Computed values

With r²SCAN, we obtain for NaLiS [P4/nmm] (ISPIN = 1) an atomic volume of 17.4 A^3/atom. With r²SCAN, we obtain for tetragonal DyCu₄Al₈ intermetallic [No. 139] an atomic volume of 14.9 A^3/atom. Calculations on Sc$_3$SbSe$_2$ [Immm] with r²SCAN yield an atomic volume of 22.1 A^3/atom. Calculations on CsTe$_4$Se$_2$ [P1] with r2SCAN+rVV10 yield an atomic volume of 37.5 A^3/atom. With r²SCAN, we obtain for FeAl$_8$Si$_7$O$_{28}$ [P1] an atomic volume of 10.7 A^3/atom. Calculations on calcite-type InBO$_3$ with r²SCAN yield an atomic volume of 10.5 A^3/atom. Experiment gives it a volume of 10.36 Å³/atom (296 K, diffraction). Calculations on rock-salt CoO [Fm-3m] with r²SCAN yield an atomic volume of 9.5 A^3/atom. Experimentally, it has a volume of 9.65 Å³/atom (diffraction). With r²SCAN, we obtain for YFe4Ge2 [P42/mnm] an atomic volume of 15.2 A^3/atom. Calculations on Ca$_{16}$Cr$_{15}$AsO$_{48}$ [P$\bar{1}$] with r2SCAN+U yield an atomic volume of 10.5 A^3/atom. Calculations on Na$_3$Pd$_4$H$_9$ [R$\bar{3}$m] with r²SCAN yield an atomic volume of 9.5 A^3/atom. With r2SCAN+rVV10, we obtain for TiTaOs$_2$ [Fm$\bar{3}$m] an atomic volume of 15.2 A^3/atom. With r²SCAN, we obtain for La2CuO4 [Cmce] an atomic volume of 13.7 A^3/atom. Experiment gives it a volume of 13.58 Å³/atom (diffraction). With r2SCAN0, we obtain for Sr$_4$Ca$_{11}$CrO$_{16}$ [I4/mmm] an atomic volume of 14.4 A^3/atom. With r²SCAN, we obtain for KPd$_5$Sb$_3$ [Cmcm] an atomic volume of 21.4 A^3/atom. Calculations on Ba15CaZr4Ti12O48 [R3m] with HSE yield an atomic volume of 13.3 A^3/atom. With r²SCAN, we obtain for Hf$_2$AlN MAX phase (ISPIN = 1) an atomic volume of 15.6 A^3/atom. Calculations on Zr$_2$HgIn$_3$ [Cmmm] with r²SCAN yield an atomic volume of 21.9 A^3/atom. Calculations on Zn$_3$Al$_2$S$_6$ [R3] with r²SCAN yield an atomic volume of 20.7 A^3/atom. With r2SCAN+rVV10, we obtain for K5AuP2 [P63/mmc] an atomic volume of 31.5 A^3/atom. Measurements on it find a volume of 32.18 Å³/atom (diffraction). Calculations on Tb$_3$InS [Pnma] with r2SCAN+rVV10 yield an atomic volume of 26.5 A^3/atom. Calculations on smirnite (Bi$_2$O$_2$(TeO$_3$)) with r²SCAN yield an atomic volume of 16.8 A^3/atom. When it is measured, the volume is 16.48 Å³/atom (diffraction). Calculations on L12 PtCu$_3$ with r²SCAN yield an atomic volume of 12.6 A^3/atom. Calculations on In2Te [P-3m1] with r2SCAN+rVV10 yield an atomic volume of 34.4 A^3/atom. Calculations on InSbSe [P-3m1] with r2SCAN+rVV10 yield an atomic volume of 31.6 A^3/atom.